With GGA-PBEsol, we obtain for Au1 Ni1 Pd4 Sn2 [Pmmm, No. 47] a density of states within about 0.2 eV of the Fermi energy of 0.457 states/eV per atom. Calculations on Hg2 Pb1 S1 Se2 [P3m1, No. 156] with MS-PBEl yield a density of states within about 0.2 eV of the Fermi energy of 0.176 states/eV per atom. With GGA-PBEsol, we obtain for SrPtGa2Si [I4mm] (at 10 GPa) a density of states within about 0.2 eV of the Fermi energy of 0.372 states/eV per atom. Calculations on Cd5 S3 Se2 [Immm, No. 71] with GGA-PBEsol yield a density of states within about 0.2 eV of the Fermi energy of 0.204 states/eV per atom. Calculations on As2 In5 N3 [I4/mmm, No. 139] (at p = 12 GPa) with HSE06 yield a density of states within about 0.2 eV of the Fermi energy of 0.108 states/eV per atom. With HSE06, we obtain for Zr3Rh2PdAl3 [P-62m] a density of states within about 0.2 eV of the Fermi energy of 0.346 states/eV per atom. Calculations on L10 FeNi with N12-SX yield a density of states within about 0.2 eV of the Fermi energy of 0.353 states/eV per atom, a spin polarization ratio near the Fermi energy of -44.88 % and a maximum local spin moment of 2.810 Bohr magnetons. When FeNi (alloy, Fm-3m) is measured, the ordered moment is 2.6 μB (for Fe, neutron diffuse scattering). With GAM, we obtain for Au5 Cr3 [Cmmm, No. 65] (remark: not the ground state) a density of states within about 0.2 eV of the Fermi energy of 0.452 states/eV per atom, a spin polarization ratio near the Fermi energy of 14.60 % and a maximum local spin moment of 3.809 Bohr magnetons. With vdW-DF2, we obtain for Al1 Bi2 Fe1 O6 [P4/mmm, No. 123] a density of states within about 0.2 eV of the Fermi energy of 0.321 states/eV per atom, a spin polarization ratio near the Fermi energy of -72.90 % and a maximum local spin moment of 3.510 Bohr magnetons. With LDA, we obtain for Ga2 Pt4 Sc1 Ta1 [P-6m2, No. 187] (at p = 3 GPa) a density of states within about 0.2 eV of the Fermi energy of 0.454 states/eV per atom. Calculations on Cu4 Sc3 [I4/mmm, No. 139] ((001) plane strained biaxially by +1.6%, remaining dimensions unchanged) with HISS yield a density of states within about 0.2 eV of the Fermi energy of 0.350 states/eV per atom, a spin polarization ratio near the Fermi energy of 14.97 % and a maximum local spin moment of 0.290 Bohr magnetons. Calculations on C4 Hf3 Ta1 [Pm-3m, No. 221] with r²SCAN yield a density of states within about 0.2 eV of the Fermi energy of 0.161 states/eV per atom, a G_Hill of 212.8 GPa, a Young's modulus (Voigt–Reuss–Hill average) of 508.3 GPa, a second-order elastic constant C11 of 577.7 GPa, a second-order elastic constant C12 of 126.6 GPa and a second-order elastic constant C44 of 204.8 GPa. With PBEsol+SOC, we obtain for L12-ordered Fe3Pt (magnetic configuration: parallel) a density of states within about 0.2 eV of the Fermi energy of 1.156 states/eV per atom, a maximum local spin moment of 2.558 Bohr magnetons and a max. abs. orbital moment on a single atom of 0.081 Bohr magnetons. Experiment gives Fe3Pt (Pm-3m) an ordered moment of 2.7 μB (for Fe). With SOGGA, we obtain for MnPt2Al4 [R-3m] a density of states within about 0.2 eV of the Fermi energy of 0.672 states/eV per atom, a spin polarization ratio near the Fermi energy of -76.03 % and a maximum local spin moment of 2.097 Bohr magnetons. Calculations on InTi3Bi5 [P6/mmm] with r²SCAN (remark: doubtful) yield a density of states within about 0.2 eV of the Fermi energy of 0.663 states/eV per atom. Calculations on Ba2 Ga1 In3 Pt4 [P-4m2, No. 115] with LDA (remark: doubtful) yield a density of states within about 0.2 eV of the Fermi energy of 0.614 states/eV per atom.